DFT results

r2SCAN+rVV10 with independent particles and HSE06's gap, at long wavelengths run on Hg2P2Se6 (space group C2/c), gap: HSE06, wavelength: 589, thickness: 500 finished: long-wavelength refractive index (IPA) = 2.91, static birefringence Δn (IPA) = 0.456
r2SCAN with independent particles and HSE06's gap, at long wavelengths run on rhombohedral SrCaF4 (space group R-3m, no. 166), gap: HSE06, wavelength: 589, thickness: 500 finished: long-wavelength refractive index (IPA) = 1.46, static birefringence Δn (IPA) = 0.002
r2SCAN with independent particles and HSE06's gap, at long wavelengths run on rhombohedral NaLuS2 (space group R-3m, no. 166), gap: HSE06, wavelength: 589, thickness: 500 finished: long-wavelength refractive index (IPA) = 2.22, static birefringence Δn (IPA) = 0.111
r2SCAN+rVV10 with independent particles and HSE06's gap, at long wavelengths run on monoclinic Sr2MgP2 (space group P21/c, no. 14), gap: HSE06, wavelength: 589, thickness: 500 finished: long-wavelength refractive index (IPA) = 2.64, static birefringence Δn (IPA) = 0.062
r2SCAN+U with independent particles and HSE06's gap, at long wavelengths run on monoclinic Li3FeNbO5 (space group Cm, no. 8), gap: HSE06, wavelength: 589, thickness: 500 finished: long-wavelength refractive index (IPA) = 2.11, static birefringence Δn (IPA) = 0.107
r2SCAN with independent particles and G0W0's gap, at long wavelengths run on monoclinic Na3Nb3O6(BO3)2 (space group Cc, no. 9), gap: G0W0, wavelength: 589, thickness: 500 finished: long-wavelength refractive index (IPA) = 1.93, static birefringence Δn (IPA) = 0.012
r2SCAN with independent particles and HSE06's gap, at long wavelengths run on xenotime-type LaPO4, gap: HSE06, wavelength: 257, thickness: 500 finished: long-wavelength refractive index (IPA) = 1.72, static birefringence Δn (IPA) = 0.074 [lab value: LaPO4 (monazite, P21/c): refractive index = 1.785 (at 589 nm, least principal value)]
r2SCAN+rVV10 with independent particles and HSE06's gap, at long wavelengths run on HgZn2Cl6 (space group C2/m), gap: HSE06, wavelength: 589, thickness: 500 finished: long-wavelength refractive index (IPA) = 1.89, static birefringence Δn (IPA) = 0.115
r2SCAN+rVV10 with independent particles and G0W0's gap, at long wavelengths run on wurtzite CdSe, gap: G0W0, wavelength: 589, thickness: 500 finished: long-wavelength refractive index (IPA) = 2.42, static birefringence Δn (IPA) = 0.009 [lab value: refractive index = 2.57 (wurtzite, single crystal), size of the birefringence = 0.0195 (single crystal, at 2600 nm)]
r2SCAN with independent particles and HSE06's gap, at long wavelengths run on Cs2PdI6 (space group Fm-3m), gap: HSE06, wavelength: 589, thickness: 500 finished: long-wavelength refractive index (IPA) = 2.62, static birefringence Δn (IPA) = 0.000
r2SCAN+U with independent particles and HSE06's gap, at long wavelengths run on triclinic KCr2F6 (space group P-1, no. 2), gap: HSE06, wavelength: 589, thickness: 500 finished: long-wavelength refractive index (IPA) = 1.49, static birefringence Δn (IPA) = 0.033
r2SCAN+rVV10 with independent particles and HSE06's gap, at long wavelengths run on tetragonal Rb2NaLiTe2 (space group P-4m2, no. 115), gap: HSE06, wavelength: 589, thickness: 500 finished: long-wavelength refractive index (IPA) = 2.06, static birefringence Δn (IPA) = 0.012
r2SCAN+rVV10 with independent particles and HSE06's gap, at long wavelengths run on vacancy-ordered double perovskite Cs2PtBr6, gap: HSE06, wavelength: 589, thickness: 500 finished: long-wavelength refractive index (IPA) = 2.08, static birefringence Δn (IPA) = 0.000 [lab value: refractive index = 1.972 (powder, at 589 nm, grain immersion in white light)]
r2SCAN with independent particles and HSE06's gap, at long wavelengths run on rhombohedral Ba3(AsO4)2 (space group R-3m, no. 166), gap: HSE06, wavelength: 589, thickness: 500 finished: long-wavelength refractive index (IPA) = 1.79, static birefringence Δn (IPA) = 0.013
r2SCAN with independent particles and G0W0's gap, at long wavelengths run on monoclinic NaSH (space group P21/m, no. 11), gap: G0W0, wavelength: 589, thickness: 500 finished: long-wavelength refractive index (IPA) = 1.71, static birefringence Δn (IPA) = 0.026
r2SCAN with independent particles and HSE06's gap, at long wavelengths run on cubic Rb2NaMoF6 (space group Fm-3m, no. 225), gap: HSE06, wavelength: 589, thickness: 500 finished: long-wavelength refractive index (IPA) = 1.50, static birefringence Δn (IPA) = 0.000